DFT results

Compound  Symmetry  Case  Theory  Remark  Result  measured
3R-calcium disilicide  R-3m, No. 166  (0001) in-plane biaxial strain of +2.4%  PBEsol  -  out-of-plane strain normal to (0001) -0.928 %  -
Au2InSb  P21/m, No. 11  -  MACE-MPA-0 (machine-learned potential)  -  formation energy -0.13 eV per atom  -
rock-salt silver monobromide  Fm-3m, No. 225  -  MS2  -  volume 23.9 Å³/atom  volume 24.07 Å³/atom (diffraction)
K4AgAuP2  Cm, No. 8  -  r²SCAN  -  calculated energy band gap 1.27 eV  -
PtIr2Al6  Pmmm, No. 47  (001) in-plane biaxial strain of -1%  PET-OMAD-S (machine-learned potential)  -  volume 16.8 Å³/atom  -
FeCoNi  Imm2, No. 44  in the FeCoPt lattice  WC  -  net spin moment 1.70 μ_B/atom  unstrained Fe0.3333Co0.3333Ni0.3333 (alloy, Fm-3m): saturation moment per atom 1.7 μB (5 K, SQUID magnetometry)
HfMoN2  P-6m2  at 9 GPa  PBEsol  -  volume 10.4 Å³/atom  -
MoSe2  -  sheet  PBEsol  -  calculated energy band gap 1.58 eV  -
HfTi7Si8  Cm, No. 8  -2.4% [010] uniaxial strain, lateral dimensions fixed  r²SCAN  -  average DOS within approximately ±0.4 eV of the Fermi level 0.353 states/eV per atom; E(ε) − E(0) 8.602 meV per atom; axial stress under uniaxial loading (tensile positive) -7.254 GPa  -
Re2S3Se  -  two-dimensional structure  PBE+SOC  doubtful  electron work function 4.60 eV  -
YSc3Al2N6  C2, No. 5  (001)-plane biaxial strain: +2%, cell clamped out of plane  PBE  -  hole conductivity effective mass (directional harmonic mean) 0.404 m_0; E(ε) − E(0) 13.24 meV per atom; avg. in-plane stress (+ = tension) 9.094 GPa  -
HgZn4S4Se  R3m  -  Stillinger-Weber (force field)  -  stiffness matrix element C44 25.40 GPa  -